| Crystal | Space group | System | Method | Remark | Result | experiment |
|---|---|---|---|---|---|---|
| tetragonal Y2PCl3 | P4/mmm, #123 | biaxially strained by -0.75% in the (100) plane | PBEsol | - | lattice constant c 5.191 Å; density 3.388 g cm⁻³; average nearest-neighbor distance 2.635 Å; distance from yttrium to the closest atom in its first coordination shell 2.596 Å; longest Y–neighbour distance in the first coordination sphere 2.739 Å; out-of-plane strain normal to (100) 0.138 % | - |
| MgZnCl4 | C2/m | - | PBE+D3(BJ) | - | G_VRH 12.00 GPa; Hill Young's modulus EH 30.64 GPa; polycrystalline Poisson's ratio ν (Hill average) 0.277 | - |
| rhombohedral mercury cadmium zinc sulfide (HgCd2Zn2S5) | R3m, #160 | biaxially strained by +2% in the (0001) plane | PBE | - | CBM effective mass 0.10 m₀ | - |
| cubic Cs3AlF6 | Fm-3m | +1% uniaxial strain along [110] | r2SCAN | - | calculated minimum direct energy gap 7.375 eV | - |
| trigonal GeBi4Te7 | P-3m1, #164 | +1% equibiaxial strain in (0001), other strain components zero | rev-vdW-DF2 | - | calculated VBM–CBM gap 0.38 eV | unstrained GeBi4Te7 (P-3m1): band gap 0.21 eV (powder, temperature dependence of resistivity in the intrinsic region) |
| orthorhombic hafnium aluminum boride (Hf2AlB2) | Cmmm, #65 | - | SevenNet-l3i5 (machine-learned potential) | - | V/N 13.3 A^3/atom | - |
| tetragonal mercury barium iron oxide (HgBa2FeO4) | P4/mmm, #123 | - | RPBE | doubtful | DOS within ~0.2 eV of EF 0.181 states/eV per atom; spin polarization P close to the Fermi level -10.67 % | - |
| trigonal cadmium mercury sulfide (Cd3HgS4) | P3m1, #156 | +2% strain along [11-20], no Poisson relaxation | TPSS | - | calculated VBM–CBM gap 0.66 eV | - |
| tetragonal lanthanum zinc antimonide (LaZnSb2) | P4/nmm, #129 | - | LDA | - | E_form -0.66 eV atom⁻¹ | - |
| B2 ScRu | - | under uniaxial strain of -1.5% in the [110] direction | AM05+SOC | - | DOS within ~0.2 eV of EF 0.916 states/eV per atom; average vF 5.116 10⁵ m/s | - |
| cubic lutetium telluride (LuTe) | Fm-3m, #225 | cell parameters taken from LuSe | PBEsol | without LO-TO splitting | highest optical phonon frequency at Γ 222 cm-1 | - |
| rhombohedral FeF3 | R-3c, #167 | under +2.25% shear between [11-20] and [1-100] | PBEsol | - | magnetic moment per atom 0.00 μ_B/atom | - |
| trigonal intermetallic CoCu2 | P-3m1, #164 | - | TPSS | doubtful: it includes the strain energy of another functional's geometry | E_form 0.10 eV atom⁻¹ | - |
| wurtzite GaAs | P63mc | - | GW (G0W0 from PBE) | - | calculated VBM–CBM gap 0.89 eV | GaAs (phase not stated): band gap 1.4 eV (cesiated surface) |
| cubic intermetallic AuSn2 | Fm-3m, #225 | - | PET-OMAD-S (machine-learned potential) | - | compression modulus 65 GPa | - |
| tetragonal strontium scandium hafnium oxide (SrSc2HfO6) | P4/mmm, #123 | - | PBE | - | directionally averaged hole effective mass (harmonic mean) 1.032 m₀ | - |
| Al2Se2ClBr | Pmm2 | +2.4% biaxial strain in the (001) plane, other dimensions held | GW (G0W0 from PBE) | - | calculated VBM–CBM gap 2.70 eV | - |
| Gd3SnGe4 | P-62c | - | PBE+U | - | a 7.105 Å; lattice constant c 8.626 Å | - |
| trigonal MoSi4C5 | P3m1, #156 | +2.4% strain along [11-20], no Poisson relaxation | PBE | - | DOS within ~0.2 eV of EF 0.150 states/eV per atom | - |
| orthorhombic SnSiO4 | Cmmm, #65 | -3% equibiaxial strain in (001), other strain components zero | PBEsol | - | elastic strain energy 33.75 meV atom⁻¹; average in-plane stress (tensile positive) -19.03 GPa | - |
| CoNiSi2 | Pmm2 | +4.5% shear strain between [001] and [010] | PBE | - | DOS within ~0.2 eV of EF 0.376 states/eV per atom; average vF 3.882 10⁵ m/s; spin polarization P close to the Fermi level -30.54 %; maximum local spin moment 0.349 μB; elastic strain energy 9.837 meV atom⁻¹; stress in shear 6.050 GPa | - |
| cubic hafnium nickel silicide (HfNiSi) | F-43m, #216 | at 4 gigapascals | PET-OMat-S+D3(BJ) (machine-learned potential) | - | V/N 15.2 A^3/atom | - |
| α-quartz GeO2 | P3221, #154 | biaxially strained by +1% in the (10-10) plane | rigid-ion Morse (force field) | - | elastic strain energy 0.343 meV atom⁻¹; average in-plane stress (tensile positive) 0.273 GPa | - |
| trigonal Ca2NF | P-3m1, #164 | - | PBE | - | calculated minimum direct energy gap 1.676 eV | - |
| orthorhombic potassium niobium oxide (KNbO3) | Amm2, #38 | under uniaxial strain of +2% in the [100] direction | LDA | - | elastic strain energy 5.732 meV atom⁻¹; uniaxial stress (+ tensile, − compressive) 7.257 GPa | - |
| tetragonal GeSi7 | I-42m, #121 | - | PBEsol | - | V/N 20.4 A^3/atom | - |
| tetragonal intermetallic NdMn4Co8 | I4/mmm, #139 | - | PBE | - | E_form 0.05 eV atom⁻¹ | - |
| orthorhombic vanadium niobium oxide (VNbO4) | Pmma, #51 | under uniaxial strain of -3% in the [010] direction | MACE-MPA-0 (machine-learned potential) | - | V/N 18.6 A^3/atom | - |
| trigonal Ga8Se5S3 | P3m1, #156 | - | HSE06@PBE | - | calculated minimum direct energy gap 1.606 eV | - |
| MnFe | Pm-3m | +3% uniaxial strain along [111] | PBEsol | - | magnetic moment per atom 1.54 μ_B/atom | - |
| trigonal magnesium cadmium zinc oxide (MgCdZn4O6) | P3m1, #156 | +1.5% strain along [1-100], no Poisson relaxation | PBEsol | doubtful: the gap is so narrow that the bands may be inverted | directionally averaged hole effective mass (harmonic mean) 0.545 m₀ | - |
| LiBaH3 | Pm-3m | - | vdW-DF-cx | - | calculated VBM–CBM gap 2.25 eV | - |